According to MACE-MPA-0+D3(BJ) (machine-learned potential), CaSe₂O₅ (space group C2/c) (remark: without LO-TO splitting) has a highest-frequency Γ mode without LO–TO splitting of 830 cm⁻¹.
According to SevenNet-l3i5 (machine-learned potential), Ba₂LaRuO₆ (space group R-3) (+0.8% uniaxial deformation along [1-100]) has an E(ε) − E(0) of -0.063 meV/atom and a uniaxial stress σ (positive in tension) of 0.586 GPa.
According to r²SCAN, CaMgV2O7 (space group C2) has a cell volume per atom of 13.2 A^3/atom. In experiments on CaMgV2O7 (P21/c), the volume is 12.36 Å³/atom (diffraction).
At the MACE-MPA-0 (machine-learned potential) level, Ba₄PtOI₂ (space group P2/m) shows a lowest Γ-point phonon frequency excluding acoustic modes (imaginary reported as negative) of -69.12 cm⁻¹.
According to r²SCAN, YIrFeB₂ (space group I-4m2) has a cell volume per atom of 13.3 A^3/atom.
At the SG4 level, Ir₂Ga₂Ge (space group P-3m1) (remark: doubtful: it relaxed to a cell whose proportions differ from the given one's by over 8%) shows a cell volume per atom of 15.7 A^3/atom.
According to HSE12s, Rh₈Ag (space group I4/mmm) has a DOS within ~0.2 eV of EF of 0.830 states/eV per atom.
According to PET-OMAD-S+D3(BJ) (machine-learned potential), CSe₂ (space group P4₂/mnm) (pressure: 0.5 GPa) has a lowest Γ-point phonon frequency excluding acoustic modes (imaginary reported as negative) of 35.86 cm⁻¹.
At the GGA-PBEsol level, HfTa₄N₄ (space group I4/m) shows a formation energy per atom of -1.20 eV atom⁻¹.
According to r2SCAN+SOC, Ba₅Mg (space group Cmmm) has a cell volume per atom of 55.6 A^3/atom.
According to G0W0+BSE, CO2 (space group P42/mnm) has a ground-state direct-exciton binding energy of 4.904 eV and a refractive index at 589 nm including excitonic effects of 1.479. Experiment gives CO2 (cubic) a refractive index of 1.4 (at 589 nm, solid CO2).
According to r²SCAN, TiPd₂O₆ (space group P-31m) has a formation energy per atom of -1.38 eV atom⁻¹.
At the GGA-PBEsol level, NbO₂ (space group Pbca) shows a cell volume per atom of 10.6 A^3/atom. Experimentally, NbO2 (I41/a) has a volume of 11.72 Å³/atom (diffraction).
At the PBEsol+SOC level, Pd₂CoSn (space group F-43m) shows a total magnetic moment per atom of 0.31 Bohr magnetons per atom.
According to HSE, Sr₂Pt₆Si (space group C2/m) (-1.5% uniaxial deformation along [100]) has a calculated band gap Eg of 0.00 eV.
At the r²SCAN level, Cd₂Al₂SiGeO₈F₂ (space group C2) (-2.4% uniaxial deformation along [010]) shows a calculated band gap Eg of 3.45 eV.